Simulation summary

ScSbTe3, Zn_Sc center in a sheet, 1 in 4 / GGA-PBE (remark: doubtful) / vacuum work function 5.34 eV
VW3Ge2Si6 (C2/m), (100) surface, 7.9 Å film / GGA-PBEsol / vacuum work function 4.45 eV
B4 magnesium selenide, (10-10) facet, 11.0 Å film / GGA-PBEsol / surface energy γ 0.46 J/m2
IrSbS (Pmn21) / PET-OMAD-S (machine-learned potential) / G_H 74.12 GPa / isotropic Young's modulus in the Voigt–Reuss–Hill (VRH) scheme 188.5 GPa / Poisson's ratio (Voigt–Reuss–Hill average) 0.272 / polycrystalline P-wave velocity 4.841 km s⁻¹ / transverse sound velocity v_t of the polycrystalline aggregate 2.710 km s⁻¹ / Θ_D (elastic) 336.7 K
C15 MgZn2, neutral Va_Mg center, 24-atom cell, Mg-rich / LDA (remark: doubtful) / formation energy E_f 1.72 eV
2H-SiC (P63mc) / GFN1-xTB (tight binding) / G_H 132.9 GPa / isotropic Young's modulus in the Voigt–Reuss–Hill (VRH) scheme 327.1 GPa / mixing energy relative to Si and C in the P63/mmc structure 46.49 meV/atom / Poisson's ratio (Voigt–Reuss–Hill average) 0.231 / polycrystalline P-wave velocity 11.36 km s⁻¹ / transverse sound velocity v_t of the polycrystalline aggregate 6.721 km s⁻¹; vs lab value: SiC (4H, P63mc): Poisson's ratio = 0.14 (single crystal, 298 K); SiC (6H, P63mc): Young's modulus = 447 GPa (aggregate average); SiC (phase not stated): longitudinal speed of sound = 11.7 km/s (ceramic, armour-grade tile, density 3.155 g/cm3, ultrasonic), transverse speed of sound = 7485 m/s (ceramic); SiC (α, P63mc): shear modulus = 177 GPa (ceramic, sintered)
Sc9Al9S2N16 (P31m), far pair / GGA-PBE / total spin moment m_s of the cell 1.999 Bohr magnetons / largest on-site spin moment 0.193 Bohr magnetons / E_int of the pair (< 0 for attraction) -0.199 eV
MoWS4 (P-6m2), neutral W vacancy, 24-atom cell / rSCAN / calculated HOMO-LUMO energy gap ΔE_HL 0.000 eV
1T-tin diselenide, freestanding sheet, 3 layers / HSE06 / calculated direct gap E_g,dir 1.571 eV; vs lab value: bulk SnSe2 (P-3m1): smallest direct gap = 1.62 eV (optical measurement)
CrGeTe2 (P-3m1), (10-10) facet, 3.6 Å film / LDA / total magnetic moment per atom 0.99 Bohr magnetons per atom
GaAlSb2 (P3m1), (11-20) surface, 11.0 Å film / PBE0@PBE / valence band maximum below the vacuum level 5.47 eV
3R-molybdenum diselenide (R3m), freestanding sheet, 5 layers / HSE06@PBE / calculated bandgap energy 1.19 eV; vs lab value: MoSe2 (R3m): optical gap = 1.54 eV (nanostructure, 1 layer, photoluminescence)
wurtzite HgS (P63mc), (10-10) surface, 3.6 Å film / PET-OMat-S (machine-learned potential) / surface energy γ 0.10 J/m2
indium (I4/mmm), (100) facet, 13.4 Å film / PBEsol+D3(BJ)+SOC / vacuum work function 4.02 eV; vs lab value: In (I4/mmm): work function = 4.12 eV
PdPtTe2 (R3m) / GGA-PBEsol / average DOS within approximately ±0.2 eV of the Fermi level 0.494 states/eV per atom / mean carrier speed at the Fermi energy 7.959 10⁵ m/s
MnCu5 (P2/m) / SevenNet-0 (machine-learned potential) (remark: without LO-TO splitting) / highest-frequency Γ mode without LO–TO splitting 259 cm^-1
Mn3As2 (C2/m), (010) facet, 3.5 Å film / r²SCAN / vacuum work function 4.32 eV
Sn2GeS2Se4, neutral Va_S center (next to 2 Ge and 1 Sn) in a sheet, 27-atom cell / LDA / calculated widest gap in the density of states around E_F 0.392 eV / calculated HOMO-LUMO energy gap ΔE_HL 0.392 eV
Bi2NbVO8 (I-4m2), (100) facet, 7.4 Å film / GGA-PBEsol / conduction band minimum below the vacuum level 4.24 eV
SrZrIn6 (P4/mmm) / LAK / E_form -0.30 eV per atom
rock-salt lead selenide, (001) facet, 12.4 Å film / GGA-PBEsol / conduction band minimum below the vacuum level 3.63 eV; vs lab value: PbSe (Fm-3m): electron affinity = 4.2 eV
Si3CGe2 (P3m1) / GGA-PBEsol / average DOS within approximately ±0.4 eV of the Fermi level 0.154 states/eV per atom
beta-Li2SO4 (P21/c), (100) surface, 8.1 Å film / PBE+D3(BJ) / surface energy γ 0.49 J/m2
wurtzite InN (P63mc), (10-10) surface, 6.1 Å film / GGA-PBE (remark: doubtful: it includes the strain energy of another functional's geometry) / surface energy γ 1.22 J/m2